Simulation summary

compound & space group & case & functional & remark & result & experimental value \\
\hline
Nb3MoSe8 & Pmm2 & - & LAK & doubtful & electronic density of states near the Fermi level (within about 0.4 eV) 0.580 states/eV per atom & - \\
ordered Hf0.5Ti0.5N & P4/mmm & -1% biaxial strain parallel to (001) & revPBE & - & atomic volume 10.8 Å³/atom & - \\
NbTi3O8 & C2/m & -1.2% biaxial strain in the (100) plane & GFN1-xTB (tight binding) & - & theoretical VBM–CBM gap 0.00 eV & - \\
AlGa4InN6 & P3m1 & - & GFN1-xTB (tight binding) & - & elastic stiffness coefficient c44 36.93 GPa & - \\
GeZn3O4 & P3m1 & - & PBE & - & mass per unit volume 5.151 g/cm³; average nearest-neighbor distance 2.019 Å; lattice parameter a 3.311 Å; unit-cell parameter c 11.30 Å; mean distance between the germanium site and the 4 closest atoms 2.235 Å & - \\
Mg6LuHf & P-6m2 & - & PBEsol & - & electronic density of states near the Fermi level (within about 0.2 eV) 0.627 states/eV per atom & - \\
Ti3Ba4O10 & Cmce & -1.5% [010] uniaxial strain & PBEsol & - & lattice parameter a 5.651 Å; b lattice parameter 5.566 Å; unit-cell parameter c 29.29 Å; mass per unit volume 6.149 g/cm³; average nearest-neighbor distance 2.141 Å; minimum distance from Ba to its nearest neighbors 2.730 Å & - \\
BiTeCl & P63mc & - & PBE0@PBE & - & theoretical minimum direct band gap 2.366 eV & band gap = 0.77 eV (an absorption edge that doping may raise slightly, at 5 K, by infrared transmission, on thin flakes) \\